Computed values

hafnium zirconium platinum sulfide (HfZr$_4$PtS$_{12}$) [C2/m] by r²SCAN+D3(BJ) -> average distance d$_{avg}$ from Pt to the 6 nearest atoms 2.432 Å, average distance d$_{avg}$ from Hf to the 6 nearest atoms 2.530 Å
Al$_5$As$_2$Sb$_3$ [Cm] by DFT (PBEsol) (remark: doubtful) -> harmonic mean of the directional hole effective masses 0.198 m0
ScInN2 [Pm] by DD-r²SCANH -> calculated largest E$_g$ near the Fermi energy 2.601 eV, calculated E$_{gap}$ (HOMO-LUMO) 2.601 eV
Ti$_6$CO$_2$ [Pnnm] by hybrid DFT (HSE06) -> DOS within ~0.4 eV of E$_F$ 0.476 states/eV per atom
La$_2$NSeF [C2/m], (110) surface plane, 15.1 Å film by DFT (r2SCAN) -> IP 4.42 eV
Sb$_2$TaVO$_8$ [Cm] by MS0 -> electron effective mass 2.23 m0
intermetallic Zr$_4$CuAu$_3$In$_4$ [P$\bar{4}$3m] by DFT (r2SCAN) -> calculated band gap 0.15 eV
wurtzite CdTe [P63mc], neutral Te-on-Cd antisite, 36-atom cell by DFT (PBEsol) -> calculated largest E$_g$ near the Fermi energy 0.492 eV, calculated E$_{gap}$ (HOMO-LUMO) 0.492 eV; vs lab value: CdTe (P63mc): band gap 1.47 eV (film, UV-Vis absorption)
nickel bismuth fluoride (NiBiF$_5$) [C2/c], sulfur substitutional on fluorine (SF) (site 1 of 3), 1 in 20 by hybrid DFT (HSE06) (remark: not the ground state) -> substitutional energy 4.64 eV
Fr$_8$Pd$_4$SbAs$_3$ [Imm2] by DFT (PBEsol) -> formation energy per atom -0.28 eV/atom
Ge$_3$Si [P3], antimony substitutional on silicon (SbSi) (site 1 of 3), 16.7% Sb by DFT (r2SCAN) -> lattice parameter a 6.933 Å, unit cell dimension c 6.549 Å, average nearest-neighbor distance at the 4-coordinate dopant site 2.625 Å, relative variation of the volume per atom 3.082 %
Sc$_3$P$_2$Bi [P6$_3$/mmc], neutral missing scandium atom (VSc) (3-fold site), 36-atom cell, from the pure elements by r²SCAN+SOC -> formation energy E$_f$ 3.59 eV